Calculations on WAlSe4 (Cmmm) with r2SCAN yield a DOS within ~0.4 eV of EF of 0.584 states/eV per atom and a maximum phonon frequency at Γ (simulation cell) of 353.2 cm^-1.
With SCAN, we obtain for rhombohedral GeNaP (R3m) a CBM effective mass of 0.28 m0.
With r2SCAN, we obtain for cubic O2Zn (biaxially strained by -4.5% in the (001) plane) a mean in-plane normal stress in the tension-positive convention of -15.25 GPa.
With r2SCAN, we obtain for orthorhombic B3CSc2 (Imm2) a ΔEf of -0.8 eV/atom.
Calculations on SiZrCN (R3m) (on the lattice of AlZrCN) with r2SCAN yield an average nearest-neighbor distance of 2.140 Å and an average distance from the Si site to its 6 nearest neighbors of 2.129 Å.
With r2SCAN+D4, we obtain for trigonal Au2SrTe2 (P-3m1) (remark: doubtful: it includes the strain energy of another functional's geometry) a ΔEf of -0.8 eV/atom.
Calculations on trigonal CaF6InMn (P312) with BLYP (remark: doubtful: it includes the strain energy of another functional's geometry) yield a ΔEf of -2.9 eV/atom.
Calculations on cubic AlH6K2Li (Fm-3m) (under 1.5 GPa pressure) with LMBJ yield a theoretical E_gap of 5.1 eV.
With PBEsol, we obtain for orthorhombic B4V3Zr (Pmm2) (in the ZrTa3B4 lattice) an intrinsic resistivity at 300 K of 44 μΩ-cm.
Calculations on rhombohedral Br2CsI (R-3m) with r2SCAN yield a unit-cell edge length a of 6.585 Å, a c-axis length of 13.03 Å, a density of 4.272 g/cm^3 and an average nearest-neighbor distance of 2.988 Å. When Br2CsI (Pnma) is measured, the density is 4.25 g/cm³.
Calculations on cubic AgAt (F-43m) with PET-MAD-S 1.6 (machine-learned potential) yield a mean atomic volume of 38 Å3/atom.
Calculations on monoclinic S8Sn2TaZr (C2/m) with r2SCAN yield a density of 4.470 g/cm^3, an average nearest-neighbor distance of 2.519 Å, a unit-cell edge length a of 12.74 Å, a b of 7.412 Å, a c-axis length of 7.226 Å and a conventional unit-cell parameter β of 123.5 deg.
With r2SCAN, we obtain for orthorhombic AuInNi (Imma) (uniaxial [010] strain of +3%) a largest Ni–ligand distance in the first coordination shell of 2.755 Å and an avg. transverse strain εT of -0.988 %.
Calculations on CdHg2ZnTe4 (P-4m2) (+2% biaxial strain in the (110) plane) with HSE06 (remark: without LO-TO splitting) yield a top zone-centre optical mode of 172 cm^-1.
With PBEsol, we obtain for orthorhombic GaSiTi (Cmcm) (biaxially strained by +2.4% in the (001) plane) (remark: without LO-TO splitting) a top zone-centre optical mode of 397 cm^-1.
With PET-MAD-S 1.6 (machine-learned potential), we obtain for cubic MoNbTa2 (Fm-3m) a lowest zone-centre optic mode frequency (negative when imaginary) of 116.1 cm^-1.
With PBEsol, we obtain for YAgSe2 (P3m1) a compression modulus of 63 GPa.
With DD-RSH-CAM, we obtain for trigonal La4O9Sc2 (P-3m1) (in the La4Y2O9 lattice) a theoretical direct band gap of 5.974 eV.
Calculations on Mg2CdZn2O5 (R3m) with MACE-MPA-0 (machine-learned potential) yield a lowest zone-centre optic mode frequency (negative when imaginary) of 47.65 cm^-1.
Calculations on tetragonal C2Y (I4/mmm) (+2% (001) biaxial strain, out-of-plane dimension fixed) with PBEsol yield a DOS within ~0.2 eV of EF of 0.257 states/eV per atom, a Fermi velocity averaged over the Fermi surface of 9.298 10⁵ m/s, a strain energy of 8.797 meV per atom and a mean in-plane normal stress in the tension-positive convention of 4.987 GPa.
Calculations on tetragonal NbRu2V3 (P4/mmm) with PBEsol yield a compression modulus of 241 GPa.
With MACE-MPA-0 (machine-learned potential), we obtain for corundum-type In2S3 (-3% (11-20) biaxial strain, out-of-plane dimension fixed) a strain energy of 23.16 meV per atom and a mean in-plane normal stress in the tension-positive convention of -5.889 GPa.
Calculations on Ba2CuO3 (Immm) (+1% uniaxial strain along [001], other dimensions held) with PET-MAD-S 1.6 (machine-learned potential) (remark: without LO-TO splitting) yield a top zone-centre optical mode of 438 cm^-1.
Calculations on tetragonal LaO4Ta (I41/a) (biaxially strained by +1.2% in the (001) plane) with HSE06 (remark: without LO-TO splitting) yield a top zone-centre optical mode of 834 cm^-1. Experiment gives unstrained LaO4Ta (P21/c) a highest zone-centre phonon of 832 cm⁻¹ (polycrystal, 97.5% dense, infrared reflectivity fit).